Calculated properties

compound  space group  functional  cell volume per atom [Å^3/atom]  experimental value
3C-carborundum  F-43m, #216  PBE  10.5  volume = 10.35 Å³/atom (diffraction)
tetragonal magnesium zinc oxide MgZn2O3  I4/mmm, #139  LDA  9.3  -